Within DFT (PBE), a (0 0 1)-oriented surface of clinoenstatite-type MgGeO3 (film 10.3 angstroms in thickness) is found to have an ionization potential of 6.6 eV.

A (0 0 1)-oriented surface of CdAs [Pbca] (film 12.3 angstroms in thickness) was studied in DFT (r2SCAN), where its electron affinity equals 4.0 eV.

Within DFT (PBEsol), a (0001)-oriented surface of ordered Hf0.25Zr0.75 [P63/mmc] (film 5.1 angstroms in thickness) is found to have a mean distance to the nearest neighbour of 2.913 Å, a distance between the film's outermost nuclei of 2.324 Å and a shortest distance between two atoms of 2.913 Å.

Li_Cd in defect chalcopyrite Al2CdTe4 (1/5 substitution) was studied in DFT (PBE) (remark: doubtful), where its net spin moment of the cell equals 0.454 μB and its largest spin moment on one atom equals 0.029 μB.

Neutral V_Ge in ZrGeO4 [Cmmm] (24-atom supercell, referenced to the pure elements) was studied in PET-OMat-S+D3(BJ) (machine-learned potential), where its defect formation energy equals 10.3 eV.

Ta3AlSi2C5 [Cm] was studied in revTPSS (remark: doubtful: it includes the strain energy of another functional's geometry), where its energy of mixing from Ta3Si3C5 and Ta3Al3C5 in the Cm structure equals 64.94 meV/atom.

A (100)-oriented film of TiSi (thickness of about 7 Å, with substitution of the outermost Ti by Ta) was studied in DFT (PBEsol), where its density of states within about 0.2 eV of the Fermi level equals 0.691 states/eV per atom.

Within SevenNet-l3i5+D3(BJ) (machine-learned potential), Sb2OTe2 [C2/m] is found to have an energy of formation of -0.5 eV per atom.

The (010) surface of Li3AuS2 [Ibam] (11.2 Å film) was studied in DFT (PBE), where its electron affinity equals 2.0 eV.

A sheet of PtSeS was studied in DFT (PBEsol), where its ionization potential equals 5.9 eV.

The (100) surface of ZrO2 [P42/nmc] (10.9 Å film) was studied in DFT (PBEsol) (remark: doubtful: it includes the strain energy of another functional's geometry), where its surface energy equals 1.1 J/m². In the lab, ZrO2 (tetragonal, P42/nmc) shows a mean surface energy of 0.9 J/m² (powder, nanostructure, surface enthalpy, nanocrystalline, area from XRD crystallite size, oxide melt solution calorimetry).

Within HSE06@PBE, a (0 0 1)-oriented surface of Ga2Ge2O7 [C2/c] (film 9.3 angstroms in thickness) is found to have a calculated smallest direct gap of 4.503 eV.

A (11-20)-oriented surface of TiSiC2 [P63mc] (film 8.0 angstroms in thickness) was studied in optB88-vdW, where its calculated smallest direct gap equals 0.960 eV.

HCdOCl [P63mc] was studied in DFT (PBEsol), where its energy of formation equals -1.2 eV per atom. In the lab, it shows a formation enthalpy of -498 kJ/mol, or -1.29 eV/atom (powder, 298 K, observed value from the National Bureau of Standards thermochemical tables).

Neutral Al_P (next to 2 Al, 1 Ga and 1 In) in AlGaInP3 [Cm] (cell size N_atoms = 36) was studied in PBE0, where its calculated gap between filled and empty levels equals 1.286 eV and its largest spin moment on one atom equals 0.172 μB.

ordered In0.5Al0.5P [P3m1] was studied in PET-MAD-S 1.6 (machine-learned potential), where its volume equals 23 Å³ per atom.

A neutral O vacancy (site 4 of 4) in Mg4GeSiO8 [P3m1] (28-atom cell, from the pure elements) was studied in DFT (PBE), where its defect formation energy equals 4.1 eV.

A (1 0 1)-oriented surface of L10 FeNi [P4/mmm] (film 6.1 angstroms in thickness) was studied in DFT (PBEsol), where its density of states within about 0.2 eV of the Fermi level equals 0.916 states/eV per atom, its spin polarisation near the Fermi level equals -63.44 % and its largest spin moment on one atom equals 2.740 μB.

ordered MgSn0.25Ge0.25Si0.5N2 [P1] was studied in DFT (PBE), where its calculated band gap equals 2.8 eV.

WNbSe4 [P-3m1] was studied in rev-vdW-DF2, where its density of states within about 0.4 eV of the Fermi level equals 0.413 states/eV per atom.

Within DFT (PBE), ordered Ga0.25Al0.75 [C2/m] is found to have a volume of 17 Å³ per atom.

Within SevenNet-0 (machine-learned potential), the (100) surface of KLaTiO4 [P4/nmm] (3.8 Å film) is found to have a surface energy of 0.6 J/m².

Within PW91, ordered GaP0.8As0.2 [Imm2] (remark: doubtful: it includes the strain energy of another functional's geometry) is found to have an energy of formation of -0.4 eV per atom.

Within DFT (r2SCAN), Zn_In (site 2 of 4) in ordered In0.5Ga0.375Al0.125N [P3m1] (1/12 substitution) (remark: doubtful) is found to have a net spin moment of the cell of 0.093 μB and a largest spin moment on one atom of 0.013 μB.